DFT (PBEsol) run on Ca₃V₂O₈ (C2/m), -0.75% uniaxial strain along [010] finished: theoretical energy gap = 3.40 eV [observed: unstrained Ca3V2O8 (R3c): optical gap = 3.55 eV (powder, UV-vis diffuse reflectance onset)]